Task: estimate the GGA-PBE result for tausonite (STO).
Answer: theoretical E_g 1.80 eV
When it is measured, the band gap is 3.25 eV (cubic perovskite).

Q: What does GGA-PBEsol give for RuTiZrSr₃O₉ (space group P3m1) (uniaxially strained by -2.4% along [0001])?
A: The theoretical E_g is 0.00 eV.

Task: estimate the PBE+D3(BJ) result for ordered W₀.₇₅Mo₀.₂₅S₂ (space group P6̄m2) (under 4 GPa pressure).
Answer: theoretical E_g 0.61 eV
Measurements on W0.75Mo0.25S2 (alloy, P63/mmc) find an optical gap of 1.9 eV (1 layer, reflectance contrast at room temperature).

Task: estimate the PBE+D3(BJ) result for SnZrS₄ (space group P3m1) (+4.5% [11̄00]/[0001] shear strain).
Answer: theoretical E_g 0.85 eV

Q: What does HSE give for chromium thiophosphate (space group C2/m) (spin-restricted)?
A: The theoretical E_g is 0.16 eV.
Experiment gives CrPS4 (C2/m) an optical gap of 1.4 eV (optical absorption edge).

Q: What does r2SCAN+D3(BJ)-ATM give for silicon dioxide (space group P3₁21)?
A: The theoretical E_g is 6.67 eV.
Experiment gives it a band gap of 9.0 eV (quartz, approximate).

Task: estimate the HSE result for In2PAs (space group P3m1) (P3m1 order with 17% unlike pairs).
Answer: theoretical E_g 0.81 eV

Q: What does HSE06@PBE give for SnZrS₃Se (space group P3m1) (uniaxially strained by -1.5% along [11̄00])?
A: The theoretical E_g is 1.04 eV.

Task: estimate the GGA-PBE result for VTi₂HfO₈ (space group P2) (under uniaxial strain of +2% in the [010] direction, other dimensions fixed).
Answer: theoretical E_g 0.00 eV

Task: estimate the r2SCAN+D3(BJ) result for CdK₄P₂ (space group R3̄m).
Answer: theoretical E_g 1.22 eV

Task: estimate the GGA-PBEsol result for rutile-type zirconium dioxide (space group P4₂/mnm).
Answer: theoretical E_g 3.48 eV
As measured, ZrO2 (phase not stated) has a band gap of 5.8 eV.

Task: estimate the GFN1-xTB (tight binding) result for SnGeSi6 (space group Pm) (-0.75% uniaxial strain along [010]).
Answer: theoretical E_g 0.00 eV